With hybrid DFT (HSE06), we obtain for ordered Cd<sub>0.4</sub>Hg<sub>0.4</sub>Zn<sub>0.2</sub>S (Cm) a calculated band gap of 1.48 eV.
Calculations on a (110)-oriented surface of La<sub>3</sub>ScZn<sub>4</sub> (P4/mmm) (4.9 Å slab) with HSE03 yield a calculated band gap of 0.00 eV.
Calculations on a (110)-oriented surface of Al<sub>3</sub>Co<sub>2</sub>Ni (P4/mmm) (8.0 Å slab) with EV93 yield a calculated band gap of 0.00 eV.
With MVS, we obtain for a (100)-oriented surface of AuPd<sub>5</sub> (C2/m) (9.0 Å slab) a calculated band gap of 0.00 eV.
With LAK, we obtain for NiRhTa<sub>5</sub>V (Pmm2) a calculated band gap of 0.00 eV.
With hybrid DFT (HSE06), we obtain for a (10-10)-oriented surface of CaScSe<sub>2</sub> (R-3m) (5.7 Å slab) a calculated band gap of 0.00 eV.
Calculations on AlAsGa<sub>2</sub>N<sub>2</sub> (Imm2) with HSE03 yield a calculated band gap of 0.00 eV.
With DFT (PBEsol), we obtain for a (001)-oriented surface of Cu<sub>2</sub>HfS<sub>2</sub>Se (C2/m) (13.3 Å slab) a calculated band gap of 0.45 eV.
With hybrid DFT (HSE06), we obtain for In2Al3Ga3P6Sb2 (Cm) a calculated band gap of 0.59 eV.
With hybrid DFT (HSE06), we obtain for F<sub>6</sub>PdSn (R-3m) a calculated band gap of 2.69 eV.
Calculations on ordered CsK<sub>0.75</sub>Rb<sub>0.25</sub>HgTe (P222) with revM06 yield a calculated band gap of 3.61 eV.
Calculations on a (100)-oriented surface of SiTi<sub>5</sub> (Cmmm) (3.9 Å slab) with vdW-DF-cx yield a calculated band gap of 0.00 eV.
Calculations on naquite (FeSi) with hybrid DFT (HSE06) yield a calculated band gap of 1.46 eV. Experiment gives it a band gap of 0.07 eV (cubic B20, single crystal, 10 K, infrared reflectivity with Kramers-Kronig analysis).
Calculations on the (110) surface of VPt (P4/mmm) (17.0 Å film) with BEEF-vdW yield a calculated band gap of 0.00 eV.
With DFT (PBEsol), we obtain for a (100)-oriented surface of Au<sub>2</sub>BaP<sub>4</sub> (Fddd) (4.9 Å slab) a calculated band gap of 0.35 eV.
With DFT (r2SCAN), we obtain for HfO<sub>4</sub>W (Cmmm) a calculated band gap of 0.00 eV.